Computed values

Calculations on WBr2F (Cmcm) with r²SCAN+U+rVV10 yield a calculated Eg (direct) of 3.60 eV.

With DFT-HSE06, we obtain for NaLiCO3 (sodium lithium carbonate) (#1) a calculated Eg (direct) of 6.65 eV.

With DFT-HSE06, we obtain for CsLuSn (#129) a calculated Eg (direct) of 1.27 eV.

With DFT-HSE06, we obtain for LiVO3 (lithium metavanadate) (#64) a calculated Eg (direct) of 4.62 eV. Measurements on LiVO3 (C2/c) find a band gap of 3.1 eV (powder, 295 K, diffuse reflectance).

Calculations on Cs2MgI2Br2 (#139) with DFT-r2SCAN yield a calculated Eg (direct) of 3.87 eV.

Calculations on Rb2NiC2 (#164) with r²SCAN+rVV10 yield a calculated Eg (direct) of 0.57 eV.

With r²SCAN+D4, we obtain for LaAcMo2N6 (#8) a calculated Eg (direct) of 0.99 eV.

Calculations on LiMnPO4 (lithium manganese(II) phosphate) (#7) with r²SCAN+U yield a calculated Eg (direct) of 4.27 eV.

With r²SCAN+rVV10, we obtain for Cs2Se (P42/mnm) a calculated Eg (direct) of 1.34 eV.

Calculations on Ni6MnO7 (#166) with r²SCAN+U yield a calculated Eg (direct) of 2.94 eV.

Calculations on Pb2CdF6 (#189) with DFT-HSE06 yield a calculated Eg (direct) of 4.25 eV.

With DFT-r2SCAN, we obtain for β-eucryptite (LiAlSiO4) (#180) a calculated Eg (direct) of 5.43 eV.

Calculations on IrSBr (P-3) with DFT-HSE06 yield a calculated Eg (direct) of 2.19 eV.

Calculations on B2O3 (Fmm2) with DFT-HSE06 yield a calculated Eg (direct) of 7.64 eV and a density of 1.91 g/cc. When B2O3 (amorphous) is measured, the density is 1.844 g/cm³ (298 K, glass, 18-25 C).

With DFT-r2SCAN, we obtain for NaMnGeF7 (#34) a calculated Eg (direct) of 3.25 eV.

Calculations on Na3CuFe2O6 (C2/m) with r²SCAN+U yield a calculated Eg (direct) of 1.06 eV.

With r²SCAN+rVV10, we obtain for Na3Ni5O10Br2 (#1) a calculated Eg (direct) of 0.67 eV.

Calculations on Na2SO3 (disodium sulfite) (#147) with DFT-HSE06 yield a calculated Eg (direct) of 6.72 eV, a density of 2.62 g/cc and an energy above the convex hull of competing phases of 81 meV/atom. As measured, it has a density of 2.633 g/cm³.

Calculations on RbScS2 (#166) with DFT-HSE06 yield a calculated Eg (direct) of 3.67 eV, a density of 3.32 g/cc and an energy above the convex hull of competing phases of -36 meV/atom.

Calculations on Na3GdBr6 (#14) with r²SCAN+rVV10 yield a calculated Eg (direct) of 3.55 eV.

With DFT-HSE06, we obtain for NaCu3Te2 (#166) a calculated Eg (direct) of 1.03 eV, a density of 6.15 g/cc and an energy above the convex hull of competing phases of 28 meV/atom.

Calculations on SrLaScO4 (#12) with DFT-r2SCAN yield a calculated Eg (direct) of 4.44 eV.

With DFT-HSE06, we obtain for Rb2Ag2SiTe4 (#68) a calculated Eg (direct) of 1.88 eV.

With DFT-HSE06, we obtain for Ba3OsON4 (#186) a calculated Eg (direct) of 3.45 eV.